Calculated properties

r²SCAN predicts that kieserite-type MgSeO$_4$·H$_2$O has a calculated minimum direct band gap of 4.56 eV.
HSE06+D3 predicts that demicheleite-(Cl) (BiSCl) (space group Pnma) has a calculated minimum direct band gap of 2.58 eV, a crystallographic density D$_x$ of 6.26 g/cm^3 and a formation energy with respect to competing phases of -27 meV per atom. In the lab, BiSCl (Pnma) shows a band gap of 1.89 eV (experimental value quoted from Springer Materials) and a density of 6.04 g/cm³ (298 K, X-ray).
r²SCAN gives SnCrKO$_4$ (space group Pm, monoclinic) a calculated minimum direct band gap of 2.66 eV.
HSE06 predicts that RaHfF6 (space group R-3) has a calculated minimum direct band gap of 9.63 eV.
HSE06 predicts that GaLi$_3$Cs$_2$O$_4$ (space group Ibam, orthorhombic) has a calculated minimum direct band gap of 5.54 eV.
HSE06 gives K3AuSn4 (space group Pmmn) a calculated minimum direct band gap of 0.89 eV.
HSE06+D3 predicts that NbLiS$_2$ (space group P6$_3$/mmc, hexagonal) has a calculated minimum direct band gap of 2.15 eV, a crystallographic density D$_x$ of 4.66 g/cm^3 and a formation energy with respect to competing phases of -109 meV per atom.
HSE06 gives Pt$_2$LiSe$_3$ (space group P$\bar{3}$m1, trigonal) a calculated minimum direct band gap of 1.16 eV.
PBE gives BiMgCs$_4$P (space group R3m, rhombohedral) a calculated minimum direct band gap of 0.60 eV.
r2SCAN+U predicts that VCa$_4$O$_5$ (space group R$\bar{3}$m, rhombohedral) has a calculated minimum direct band gap of 2.12 eV.
optB86b-vdW gives SrKSb (space group P4/nmm, tetragonal) a calculated minimum direct band gap of 1.27 eV.
HSE06 gives PtSeS (space group P3m1, trigonal) a calculated minimum direct band gap of 1.57 eV.
r2SCANh predicts that CrRbCl$_3$ (space group Cmcm, orthorhombic) has a calculated minimum direct band gap of 2.25 eV and a crystallographic density D$_x$ of 3.03 g/cm^3.
HSE06 gives RbTbZnTe3 (space group Cmcm) (remark: 4f levels left out) a calculated minimum direct band gap of 2.08 eV.
HSE06 gives NiAs-type MnO a calculated minimum direct band gap of 3.64 eV and a crystallographic density D$_x$ of 5.40 g/cm^3. In experiments on MnO (manganosite, Fm-3m), the density is 5.36 g/cm³ (specific gravity of mineral).
r2SCAN+U predicts that VMnO$_3$ (space group Pna2$_1$, orthorhombic) has a calculated minimum direct band gap of 0.41 eV.
HSE06 predicts that BiAsO4 (space group C2/c) has a calculated minimum direct band gap of 3.95 eV.
HSE06 predicts that Ag$_3$SeF (space group R3, rhombohedral) has a calculated minimum direct band gap of 1.56 eV.
HSE06 gives AlInHgTe$_4$ (space group I$\bar{4}$, tetragonal) a calculated minimum direct band gap of 1.74 eV.
HSE06 gives Au$_2$Rb$_2$Sb (space group P$\bar{3}$m1, trigonal) a calculated minimum direct band gap of 1.99 eV.
r²SCAN predicts that PbB$_2$O$_4$ (space group Pbcn, orthorhombic) has a calculated minimum direct band gap of 4.18 eV and a calculated band gap with SOC of 3.55 eV.
r²SCAN predicts that Fe$_2$Cu$_2$Sr$_3$O$_5$Se$_2$ (space group I4/mmm, tetragonal) has a calculated minimum direct band gap of 0.61 eV.
HSE06 gives BaCdS$_2$O$_8$ (space group R$\bar{3}$m, rhombohedral) a calculated minimum direct band gap of 5.61 eV, a crystallographic density D$_x$ of 4.67 g/cm^3 and a formation energy with respect to competing phases of 16 meV per atom.
HSE06 gives SrIBr (space group Pnma, orthorhombic) a calculated minimum direct band gap of 4.57 eV. Experiment gives it an optical gap of 5.7 eV (78 K).
r2SCANh predicts that Ag3F8 (space group P-1) has a calculated minimum direct band gap of 1.96 eV and a crystallographic density D$_x$ of 5.10 g/cm^3.
HSE06 predicts that NaCsF$_2$ (space group Cmcm, orthorhombic) has a calculated minimum direct band gap of 7.76 eV.
r2SCANh gives Hf$_4$Cs$_2$O$_9$ (space group C2/m, monoclinic) a calculated minimum direct band gap of 5.39 eV, a calculated band gap with SOC of 5.35 eV, a crystallographic density D$_x$ of 7.22 g/cm^3 and a formation energy with respect to competing phases of 19 meV per atom.
HSE06 predicts that BiRb$_2$Cs (space group Fm$\bar{3}$m, cubic) has a calculated minimum direct band gap of 0.83 eV and a crystallographic density D$_x$ of 4.49 g/cm^3.
r²SCAN gives CdBaO$_2$ (space group P6$_3$/mmc, hexagonal) a calculated minimum direct band gap of 2.79 eV.
HSE06 predicts that Ba4N2Se (space group Cmcm) has a calculated minimum direct band gap of 0.98 eV.
r2SCAN+rVV10 gives BaPbTe2 (space group R-3m) a calculated minimum direct band gap of 1.99 eV.
r²SCAN predicts that CoO$_2$ (space group I$\bar{4}$2d, tetragonal) has a calculated minimum direct band gap of 1.30 eV.